{"compound": "AlCsC₂O₆", "space_group": "R3̄", "method": "DD-RSH-CAM", "theoretical bandgap [eV]": 9.33}
{"compound": "AlGaIn₂N₄", "space_group": "Pm", "method": "HISS+SOC", "theoretical bandgap [eV]": 2.41}
{"compound": "AlGaCu₂Se₄", "space_group": "I4̄", "system": "applied [110]–[001] shear of +1.8%", "method": "HSE06 hybrid DFT", "theoretical bandgap [eV]": 1.77, "expt.": "unstrained CuAl0.5Ga0.5Se2 (alloy): band gap = 2.21 eV (single crystal, 10 K, from A exciton series, wavelength-modulated reflectivity)"}
{"compound": "Ca₄Na₄AsP₃", "space_group": "P4̄3m", "method": "DFT (PBEsol)", "theoretical bandgap [eV]": 1.69}
{"compound": "NiCr₄AgTe₈", "space_group": "F4̄3m", "method": "HSE12", "remark": "doubtful", "theoretical bandgap [eV]": 0.00}
{"compound": "barium hexafluorotitanate", "space_group": "R3̄m", "method": "DFT (PBEsol)", "theoretical bandgap [eV]": 4.54}
{"compound": "ZnPt₂La₂", "space_group": "C2/m", "method": "AM05", "theoretical bandgap [eV]": 0.00}
{"compound": "Na2HgSiS3Se", "space_group": "Cm", "method": "GW (G0W0 from PBE)", "theoretical bandgap [eV]": 2.17}
{"compound": "GeSi₅C₅Sn", "space_group": "P3m1", "system": "ε_biax = +0.8% in the (0001) plane", "method": "HSE06 hybrid DFT", "theoretical bandgap [eV]": 0.00}
{"compound": "GaScF₆", "space_group": "R3̄", "method": "DFT-LDA", "theoretical bandgap [eV]": 6.67}
{"compound": "Zn₃PdY₃Si₂", "space_group": "P6̄2m", "method": "vdW-DF-cx", "theoretical bandgap [eV]": 0.00}
{"compound": "InTiLa₂O₆", "space_group": "R3̄", "method": "LDA+U", "theoretical bandgap [eV]": 1.63}
{"compound": "SnC", "space_group": "P63mc", "method": "r2SCAN meta-GGA", "theoretical bandgap [eV]": 1.07}
{"compound": "AgZn₃Ca₆Ba₂", "space_group": "I4mm", "method": "HISS", "theoretical bandgap [eV]": 0.00}
{"compound": "Al₃GaInN₅", "space_group": "R3m", "system": "+3% biaxial strain in (0001), no Poisson relaxation", "method": "DFT (PBEsol)", "theoretical bandgap [eV]": 1.22}
{"compound": "GeI2", "space_group": "R-3m", "method": "HSE06 hybrid DFT", "theoretical bandgap [eV]": 2.59, "expt.": "GeI2 (P-3m1): band gap = 2.59 eV (optical measurement)"}
{"compound": "1T-silicon ditelluride", "space_group": "P3̄m1", "system": "ε_biax = +1.2% in the (0001) plane", "method": "r2SCAN meta-GGA", "theoretical bandgap [eV]": 0.00}
{"compound": "SnMoSSe₃", "space_group": "P3m1", "method": "r²SCAN+rVV10", "theoretical bandgap [eV]": 0.00}
{"compound": "magnesium selenide", "space_group": "P4₂/mnm", "system": "applied [001]–[110] shear of +3.38%", "method": "HSE06 hybrid DFT", "theoretical bandgap [eV]": 3.63, "expt.": "unstrained MgSe (zincblende, F-43m): band gap = 4.0 eV"}
{"compound": "B1 gallium phosphide", "method": "HISS", "theoretical bandgap [eV]": 0.00, "expt.": "GaP (zinc blende, F-43m): band gap = 2.26 eV (indirect)"}
{"compound": "WTl₆O₁₂", "space_group": "R3̄", "method": "HSE06 hybrid DFT", "theoretical bandgap [eV]": 1.45}
{"compound": "Ca₂PoTe", "space_group": "P4/mmm", "method": "DD-PBE0", "theoretical bandgap [eV]": 2.33}
{"compound": "AuBa₄LiC₂O₁₀", "space_group": "I4̄2m", "method": "r²SCAN0", "theoretical bandgap [eV]": 5.16}
{"compound": "barium zincate", "space_group": "Cmcm", "method": "optB88-vdW", "theoretical bandgap [eV]": 2.23}